At the r²SCAN level, PbSnSSe (space group R-3m, #166) shows a unit cell dimension a of 4.242 Å and a c lattice constant of 41.53 Å.
According to rVV10, LaH2Cl (space group R-3m, #166) has a ΔHf of -1.34 eV/atom.
Experimentally, ZnIn2Se4 (I-4) has a band gap of 1.82 eV. According to DFT-LDA, ZnIn2Se4 (space group Cm, #8) has a calculated energy band gap of 0.00 eV.
At the MS-PBEl level, P substituting for S (site 6 of 8) in CdZn7S8 (space group Pm) (1 in 16) (remark: doubtful) shows a total spin magnetic moment of the cell of 0.333 μB and a highest spin moment of any atom of 0.093 μB.
At the r²SCAN-L level, Cu2ZnSiSSe3 (space group P1, #1) shows a calculated maximum bandgap in the neighbourhood of the Fermi energy of 0.832 eV and a calculated energy gap between occupied and unoccupied states of 0.832 eV.
At the HSE level, the (11-20) surface of SrMg2Zn2In2 (space group R-3m) (9.2 Å film) shows a density of electronic states g(E) within roughly 0.2 eV on either side of the Fermi level of 0.363 states/eV per atom.
According to HSE, Sc2Zr3C4 (space group C2/m, #12) (remark: doubtful: it includes the strain energy of another functional's geometry) has a ΔHf of -0.86 eV/atom.
According to HSE, Pt_Zr^{0} (14-fold site) in Zr4PtCu (space group P4/mmm, #123) (24-atom supercell, referenced to the pure elements) (remark: doubtful: it includes the strain energy of another functional's geometry) has a formation enthalpy of -0.24 eV.
According to BLYP, Cs2LiCrBr6 (space group P-3m1, #164) has a magnetic moment per atom of 0.30 μB per atom.
At the r²SCAN level, Na substituting for Sc in CrB-type ScSi (site fraction 1/14) shows a unit cell dimension a of 4.022 Å, a lattice parameter b of 9.917 Å, a c lattice constant of 3.667 Å, an average bond length at the dopant site (7 nearest neighbors) of 2.894 Å and a change in cell volume per atom of 1.099 %.
At the GGA-PBEsol level, Zr substituting for Hf in YHfB4 (space group P-3m1) (1 in 9) shows a density of electronic states g(E) within roughly 0.4 eV on either side of the Fermi level of 0.226 states/eV per atom.
According to r²SCAN+D3(BJ)-ATM, Hg_Al (12-fold site) in Au7Al5 (space group C2/m, #12) (1 in every 15 substituted) has a density of electronic states g(E) within roughly 0.4 eV on either side of the Fermi level of 0.258 states/eV per atom.
According to DD-PBE0, Cl_O (site 1 of 2) in LiBC2O4F2 (space group Cmcm, #63) (1 in every 16 substituted) (remark: doubtful) has a calculated maximum bandgap in the neighbourhood of the Fermi energy of 5.410 eV.
According to HSE, Cl_Se (site 2 of 2) in Zn2SeTe (space group Pmm2, #25) (1 in every 6 substituted) (remark: doubtful: it includes the strain energy of another functional's geometry) has a ΔE_sub of 1.60 eV.
According to HISS, TiMo2S5Se (space group Cm, #8) has a calculated energy band gap of 0.59 eV.
At the DFT-LDA level, Rb2LiCrI6 (space group P-3m1, #164) shows a single-crystal elastic constant C44 of -2.51 GPa.